{"formula": "R8 silicon", "experiment": "Si (diamond, Fd-3m): band gap = 1.11 eV (298 K)", "xc": "DFT-HSE06", "computed bandgap energy [eV]": 0.23}
{"formula": "orthorhombic GeS", "sg": "Pnma", "case": "sheet, 1 layer", "experiment": "GeS (Pnma): band gap = 1.6 eV (nanostructure, 60 layers, absorption edge)", "xc": "rev-vdW-DF2", "computed bandgap energy [eV]": 1.59}
{"formula": "Mo2S3Se", "sg": "Pmn2_1, no. 31", "case": "sheet, 2 ML", "experiment": "Mo2S3Se (alloy, P63/mmc): optical gap = 1.79 eV (1 layer, photoluminescence)", "xc": "HSE06@PBE", "computed bandgap energy [eV]": 1.63}
{"formula": "yellow-phase cesium lead iodide", "xc": "DFT-HSE06", "computed bandgap energy [eV]": 3.19}
{"formula": "MoNi intermetallic", "sg": "P4/nmm, no. 129", "case": "(110) facet, 11.1 Å slab", "xc": "DFT-PBEsol", "computed bandgap energy [eV]": 0.00}
{"formula": "NbMoReS6", "sg": "Cm", "case": "sheet, 1 layer", "xc": "DFT-PBE", "computed bandgap energy [eV]": 1.11}
{"formula": "(100) t-hafnium oxide surface", "case": "3.6 Å slab", "experiment": "bulk HfO2 (phase not stated): band gap = 5.8 eV", "xc": "HSE03", "computed bandgap energy [eV]": 5.21}
{"formula": "zinc metatitanate (ZnTiO3)", "sg": "Pna2_1, no. 33", "experiment": "ZnTiO3 (R-3): band gap = 3.1 eV", "xc": "DFT-HSE06", "computed bandgap energy [eV]": 4.49}
{"formula": "platinum nickel germanide PtNiGe2", "sg": "Pmn2_1, no. 31", "xc": "RPBE", "computed bandgap energy [eV]": 0.00}
{"formula": "(110) rock-salt lead telluride surface", "case": "7.0 Å slab", "experiment": "bulk PbTe (Fm-3m): band gap = 0.31 eV (direct)", "xc": "WC", "computed bandgap energy [eV]": 0.00}
{"formula": "WZ gallium arsenide", "experiment": "GaAs (zincblende, F-43m): band gap = 1.5 eV", "xc": "PBE0@PBE", "computed bandgap energy [eV]": 1.77}
{"formula": "ZrN", "sg": "P63/mmc", "experiment": "ZrN (Fm-3m): band gap = 0 eV (a metal, no gap)", "xc": "WC", "computed bandgap energy [eV]": 0.00}
{"formula": "In2Ga2S3Se", "sg": "Pm", "xc": "HSE06@PBE", "computed bandgap energy [eV]": 1.78}
{"formula": "RbO3Cl", "sg": "R3m, no. 160", "xc": "HSE06@PBE", "computed bandgap energy [eV]": 6.99}
{"formula": "(10-10) lonsdaleite-type tin surface", "case": "H-passivated thin film, t = 8.0 Å", "experiment": "bulk Sn (α): band gap = 0.0 eV (0 K, direct)", "xc": "DFT-PBE", "computed bandgap energy [eV]": 0.36}
{"formula": "Na6ZnSe2S2", "sg": "Cmc21", "xc": "DFT-r2SCAN", "computed bandgap energy [eV]": 2.46}
{"formula": "monoclinic indium monoselenide", "sg": "C2/m, no. 12", "experiment": "InSe (R3m): band gap = 1.22 eV (modulated reflectance at room temperature)", "xc": "HSE06@PBE", "computed bandgap energy [eV]": 1.04}
{"formula": "Ir2P", "case": "(111) film, about 10 Å thick, with Ni for the outermost Ir", "xc": "DFT-PBE", "computed bandgap energy [eV]": 0.00}
{"formula": "InAl2P3", "sg": "Imm2", "case": "(010) surface, 12.0 Å film", "xc": "HSE06@PBE", "computed bandgap energy [eV]": 1.78}
{"formula": "Na8Tl2Cl7FBr2", "sg": "Pm, no. 6", "xc": "DFT-PBEsol", "computed bandgap energy [eV]": 3.08}
{"formula": "WSn2", "sg": "P6222", "case": "(0001) surface, 12.5 Å film", "xc": "DFT-HSE06", "computed bandgap energy [eV]": 0.00}
{"formula": "ZrAsBr", "sg": "P3m1, no. 156", "case": "sheet, 3 ML", "xc": "PBE+D3(BJ)", "computed bandgap energy [eV]": 0.35}
{"formula": "ScTiN2", "sg": "P4/mmm", "xc": "rSCAN", "computed bandgap energy [eV]": 0.00}
{"formula": "tungsten molybdenum sulfide WMoS4", "sg": "C2/m, no. 12", "experiment": "WMoS4 (alloy, P63/mmc): band gap = 1.4 eV (photoluminescence at ambient conditions)", "xc": "optB86b-vdW", "computed bandgap energy [eV]": 0.80}
{"formula": "Ga2Al3P2As3", "sg": "Imm2", "case": "(100) surface, 8.0 Å film", "xc": "DFT-PBEsol", "computed bandgap energy [eV]": 1.20}
{"formula": "Hf3ZrSe8", "sg": "P-3m1", "xc": "DFT (LDA)", "computed bandgap energy [eV]": 0.00}
{"formula": "palladium tetrafluoride (PdF4)", "sg": "I4_1md, no. 109", "case": "(100) facet, 6.6 Å slab", "xc": "HSE06@PBE", "computed bandgap energy [eV]": 1.32}
{"formula": "(100) rutile titanium dioxide surface", "case": "6.9 Å slab", "experiment": "bulk TiO2 (rutile, P42/mnm): band gap = 3.1 eV (nominal reported gap)", "xc": "DFT-HSE06", "computed bandgap energy [eV]": 3.73}
{"formula": "ZrSSe", "sg": "P-3m1, no. 164", "experiment": "band gap = 1.46 eV (single crystal, n-type, approximate)", "xc": "DFT-HSE06", "computed bandgap energy [eV]": 1.09}
{"formula": "(110) B2 BeNi surface", "case": "7.3 Å slab", "xc": "r2SCAN+rVV10", "computed bandgap energy [eV]": 0.00}
{"formula": "3R-WS2", "sg": "R3m", "case": "sheet, 1 layer", "experiment": "WS2 (R3m): optical gap = 1.95 eV (film, 1 layer, 295 K, micro-photoluminescence peak)", "xc": "DFT-HSE06", "computed bandgap energy [eV]": 2.43}
{"formula": "Al4PAs3", "sg": "Cm", "case": "(010) surface, 7.9 Å film", "xc": "DFT-r2SCAN", "computed bandgap energy [eV]": 2.13}